Calculated properties

ordered Sn0.5Ge0.5S0.5Se0.5 [Pmc2_1, orthorhombic], 2D sheet, N = 4 layers by LDA (remark: doubtful) -> electron affinity (EA) 4.5 eV
BP, sheet by PBE -> electron affinity (EA) 4.2 eV
CsKO(110) surface [F-43m, cubic], 11.7 Å thick by r2SCAN -> electron affinity (EA) 0.8 eV
trigonal tellurium(0001) surface [P3_121, trigonal], 6.0 Å thick by PBEsol -> electron affinity (EA) 5.0 eV [lab value: Te (P3121): electron affinity = 4.6 eV]
NiSO [R3m], sheet, 1 layer by rSCAN (remark: doubtful) -> electron affinity (EA) 5.4 eV
In2Al2N3As(010) surface [Cm, monoclinic], 3.5 Å thick by PBEsol -> electron affinity (EA) 3.5 eV
ordered Cs0.5Rb0.5GaS2(100) surface [C2, monoclinic], 7.1 Å thick by PBE+D4 -> electron affinity (EA) 1.7 eV
silver copper sulfide(100) surface [Cmcm, orthorhombic], 5.8 Å thick by PBE -> electron affinity (EA) 3.8 eV
beta-silicon nitride(0001) surface [P6_3/m, hexagonal], 5.8 Å thick by PBEsol -> electron affinity (EA) 3.9 eV [lab value: Si3N4 (amorphous): electron affinity = 2.1 eV]
HfZrSe4, sheet by PBE -> electron affinity (EA) 5.1 eV
LiSbSe2(010) surface [Cm, monoclinic], 11.2 Å thick by LDA -> electron affinity (EA) 4.7 eV
BiSbSeTe2 [R3m, rhombohedral], 2D sheet, N = 3 layers by PBE+D3 (remark: doubtful) -> electron affinity (EA) 4.6 eV
ordered MgS0.5Se0.5(11-20) surface [P3m1, trigonal], 10.4 Å thick by PBE -> electron affinity (EA) 3.3 eV
ordered YSc0.5Ga0.5N2(010) surface [Cm, monoclinic], 6.5 Å thick by PBEsol -> electron affinity (EA) 2.0 eV
clausthalite (lead selenide), (001) surface plane, 6.1 Å thick by PBE -> electron affinity (EA) 3.0 eV [lab value: PbSe (Fm-3m): electron affinity = 4.2 eV]
BiSb3Te6 [Pm, monoclinic], 2D sheet, N = 2 layers by PBE+D3(BJ) -> electron affinity (EA) 4.3 eV
cadmium chloride, antimony substituting for cadmium in a sheet, Sb doping level: 25% by HSE06@PBE -> electron affinity (EA) 4.2 eV
rutile TiO2 [P42/mnm], (001) surface, 4.4 Å film by PBEsol -> electron affinity (EA) 4.0 eV [lab value: TiO2 (rutile, P42/mnm): electron affinity = 4 eV]
KAgSb2S4(100) surface [C2, monoclinic], 10.2 Å thick by r2SCAN -> electron affinity (EA) 3.5 eV
AlN [F-43m], (110) surface, 6.2 Å film by PBE -> electron affinity (EA) 3.3 eV [lab value: AlN (phase not stated): electron affinity = 1.9 eV (clean surface, approximate)]
ordered BiSbSe1.5Te1.5, neutral tellurium-on-selenium antisite (next to 1 Bi and 2 Sb) in a sheet, 20-atom supercell by PBE (remark: doubtful) -> electron affinity (EA) 4.7 eV
Al2NP(11-20) surface [P3m1, trigonal], 15.7 Å thick by r2SCAN+D4 -> electron affinity (EA) 4.2 eV
SiGe [P-3m1], (11-20) surface, 5.9 Å film, hydrogen-capped by PBEsol -> electron affinity (EA) 3.2 eV
tin dioxide(0001) surface [P3_121, trigonal], 10.4 Å thick by PBE -> electron affinity (EA) 5.5 eV [lab value: SnO2 (P42/mnm): electron affinity = 4.8 eV]
MoSTe [Cm], sheet, 2 layers by LDA -> electron affinity (EA) 4.3 eV
NbVO5 [Pmn21], (100) surface, 7.4 Å film by r2SCAN -> electron affinity (EA) 5.0 eV
Al2GaP2As(010) surface [Imm2, orthorhombic], 7.9 Å thick by PBE -> electron affinity (EA) 4.2 eV
yttrium niobate(001) surface [P2/c, monoclinic], 10.6 Å thick by LDA -> electron affinity (EA) 4.0 eV
In3PSb2(010) surface [Imm2, orthorhombic], 20.1 Å thick by HSEsol -> electron affinity (EA) 4.2 eV
NaCl-type sodium bromide(110) surface, 6.4 Å thick by HSE06 -> electron affinity (EA) 2.1 eV [lab value: NaBr (Fm-3m): electron affinity = 0.4 eV (experimental parameter quoted from the review by Poole et al.)]
4H-silicon carbide(10-10) surface, 10.7 Å layer with hydrogen surface passivation by PBE+D3 -> electron affinity (EA) 2.4 eV
ordered GaP0.5Sb0.5(11-20) surface [P3m1, trigonal], 6.1 Å thick by PBE -> electron affinity (EA) 4.5 eV